DFT results

compound & symmetry & theory & remark & top zone-centre optical mode [cm⁻¹] & experiment \\
\hline
tetragonal Sb2O3 & P42/nmc & r²SCAN+rVV10 & without LO-TO splitting & 734 & Sb2O3 (Pccn): highest zone-centre phonon = 683.3 cm⁻¹ (powder, Raman) \\
rhombohedral KNbO3 & R-3 & HSE & without LO-TO splitting & 806 & KNbO3 (orthorhombic perovskite, Amm2): highest zone-centre phonon = 602 cm⁻¹ (ceramic, 300 K, Raman scattering) \\
RbNa2O(OH) & I4mm & r²SCAN & without LO-TO splitting & 3107 & - \\
monoclinic TaOCl2 & C2/m & HSE & without LO-TO splitting & 428 & - \\
Rb2ZrO3 & Cmcm & r²SCAN & without LO-TO splitting & 724 & - \\
rhombohedral GaAlAs2 & R3m & r²SCAN+rVV10 & without LO-TO splitting & 382 & - \\
tetragonal CsZn4P3 & P4/mmm & r²SCAN & without LO-TO splitting & 319 & - \\
monoclinic NiGe2Se4 & P2/m & r²SCAN+rVV10 & without LO-TO splitting & 321 & - \\
orthorhombic K2CuAs & Cmcm & r²SCAN & without LO-TO splitting & 278 & - \\
triclinic Ca8Si19O40F12 & P1 & r²SCAN & without LO-TO splitting & 1240 & - \\
BaAlH5 & Pna21 & r²SCAN & without LO-TO splitting & 1744 & - \\
Sr2AsI & R-3m & r²SCAN+rVV10 & without LO-TO splitting & 156 & - \\
rhombohedral ScSn2TaO6 & R3m & r²SCAN & without LO-TO splitting & 810 & - \\
triclinic Bi2Te5O13 & P-1 & r²SCAN+rVV10 & without LO-TO splitting & 782 & - \\
orthorhombic K2PdTe2 & Immm & r²SCAN+rVV10 & without LO-TO splitting & 199 & - \\
tetragonal CsAuO & I4/mmm & r²SCAN & without LO-TO splitting & 543 & - \\